DFT results

ordered BaZnSi0.5Sn0.5 (space group P-6m2) was studied in mBEEF, where its density of states within about 0.2 eV of the Fermi level equals 0.239 states/eV per atom.
Within PET-OMAD-S (machine-learned potential), Hf2AlC (space group R3m) is found to have a shear modulus (Hill average) of 82.92 GPa, a Young's modulus (Hill average) of 203.8 GPa, an elastic constant C11 of 244.8 GPa, an elastic constant C12 of 71.94 GPa, an elastic constant C13 of 66.70 GPa and an elastic constant C33 of 229.4 GPa.
Within r²SCAN+rVV10, ordered Cd0.5Hg0.5Se (space group R3m) is found to have a lowest optical phonon at the zone centre (negative if imaginary) of 18.41 cm⁻¹.
Within MS2, TiAuGa (space group F-43m) (-3.6% biaxial strain in the (001) plane) is found to have an energy relative to the unstrained cell of 22.34 meV/atom and a mean in-plane stress, positive in tension of -5.155 GPa.
La2CrMoO8 (space group C2) was studied in DFT-PBEsol, where its mean distance from Mo to its 4 nearest neighbours equals 1.803 Å and its mean distance from Cr to its 4 nearest neighbours equals 1.768 Å.
Within DFT-PBEsol, Ba6HfO8 (space group Fm-3m) (4 GPa) is found to have a computed smallest direct gap of 2.552 eV.
Within DFT-PBEsol, CuInSiTe4 (space group I-4) is found to have a volume of 30 Å³ per atom.
Experimentally, unstrained NiTiO3 (R-3) has a saturation moment per atom of 0.446 μB (in a saturating field, 1.5 K, pulsed-field magnetisation). ilmenite nickel titanate (space group R-3) (+4.5% axial strain along [1-100] at fixed cross-section) was studied in DFT-HSE06 (remark: not the ground state), where its net moment equals 0.4 μB per atom.